First-principles data

Task: estimate the r2SCAN result for Ba2ScVO6 in Fm-3m.
Answer: calculated lowest direct bandgap 1.72 eV

Q: What does HSE06 give for Lu2O2Te in I4/mmm?
A: The calculated lowest direct bandgap is 2.91 eV.

Q: What does HSE06 give for PdIBr in Pc?
A: The calculated lowest direct bandgap is 1.58 eV.

Task: estimate the r2SCAN0 result for ordered K0.5Na0.5F in P4/nmm.
Answer: calculated lowest direct bandgap 8.88 eV, mass density 2.50 g cm⁻³ and energy relative to the most stable decomposition products 91 meV per atom

Task: estimate the HSE06 result for La2Ti4O11 in C2/m.
Answer: calculated lowest direct bandgap 3.84 eV

Task: estimate the HSE06 result for LuOCl in Pmmn.
Answer: calculated lowest direct bandgap 6.70 eV

Q: What does HSEsol give for AcP in Fm-3m?
A: The calculated lowest direct bandgap is 0.57 eV and the mass density is 7.03 g cm⁻³.

Q: What does r2SCAN give for Gd4GeO4 in I4/m?
A: The calculated lowest direct bandgap is 0.29 eV.

Experiment gives CsAuI3 (I4/mmm) a band gap of 1.06 eV (powder, optical absorption edge).
Q: What does HSE06 give for tetragonal CsAuI3?
A: The calculated lowest direct bandgap is 1.08 eV.

Task: estimate the HSE06 result for Cs2TlBiCl6 in Fm-3m.
Answer: calculated lowest direct bandgap 2.48 eV

Q: What does r2SCAN+rVV10 give for RbSc(CO3)2 in R-3m?
A: The calculated lowest direct bandgap is 3.66 eV.

Measurements on BiI3 (R-3) find a smallest direct gap of 1.96 eV (single crystal, spectroscopic ellipsometry).
Task: estimate the PBE result for BiI3 in R-3c.
Answer: calculated lowest direct bandgap 1.55 eV

Task: estimate the HSE06 result for AcCl3 in P63/m.
Answer: calculated lowest direct bandgap 6.41 eV

Q: What does HSE06 give for BaHgOSe in P63mc?
A: The calculated lowest direct bandgap is 1.47 eV.

Task: estimate the r2SCAN result for Ba2Cd(CN)6 in C2.
Answer: calculated lowest direct bandgap 5.35 eV

Q: What does HSE06 give for LiLuS2 in P-3m1?
A: The calculated lowest direct bandgap is 3.71 eV.

Q: What does HSE06 give for NaBC in R3m?
A: The calculated lowest direct bandgap is 1.12 eV.

Experiment gives Ba2BiTaO6 (R-3) a band gap of 3.2 eV (film, 40 nm, optical absorption).
Task: estimate the HSE06 result for rhombohedral Ba2BiTaO6.
Answer: calculated lowest direct bandgap 3.61 eV

Task: estimate the HSE06 result for Al(SO4)F in P212121.
Answer: calculated lowest direct bandgap 8.51 eV, mass density 2.90 g cm⁻³ and energy relative to the most stable decomposition products 9 meV per atom

Q: What does HSE06 give for LiLaCu2O5 in P-1?
A: The calculated lowest direct bandgap is 1.81 eV.

Q: What does r2SCANh give for HfTi2O6 in P-3?
A: The calculated lowest direct bandgap is 4.29 eV and the mass density is 6.27 g cm⁻³.

Q: What does r2SCAN give for KEuPdO3 in C2/m?
A: The calculated lowest direct bandgap is 0.16 eV.

Task: estimate the HSE06 result for RbFeO2 in I-42d.
Answer: calculated lowest direct bandgap 4.80 eV and mass density 4.21 g cm⁻³

Q: What does PBE give for Y2(CN2)3 in C2/m?
A: The calculated lowest direct bandgap is 3.69 eV.

Q: What does r2SCAN+rVV10 give for ordered K0.2Li0.8Br in P21?
A: The calculated lowest direct bandgap is 5.22 eV.

Q: What does HSE06 give for PdPoF4 in C2?
A: The calculated lowest direct bandgap is 1.70 eV.

Q: What does HSE06 give for CsInBiSb in C2/m?
A: The calculated lowest direct bandgap is 0.46 eV.

Q: What does r2SCAN+rVV10 give for NaMo2O4 in P-1?
A: The calculated lowest direct bandgap is 0.59 eV.

Task: estimate the r2SCAN+rVV10 result for NaO3 in Imm2.
Answer: calculated lowest direct bandgap 1.77 eV

Experimentally, LiVO3 (C2/c) has a band gap of 3.1 eV (powder, 295 K, diffuse reflectance).
Task: estimate the PBE result for LiVO3 in R3c.
Answer: calculated lowest direct bandgap 2.70 eV

Q: What does r2SCAN+U give for Al2V3Mo7O18 in P3?
A: The calculated lowest direct bandgap is 1.28 eV.

Q: What does HSE06 give for CuHgSbTeSe2 in Cmc21?
A: The calculated lowest direct bandgap is 0.26 eV.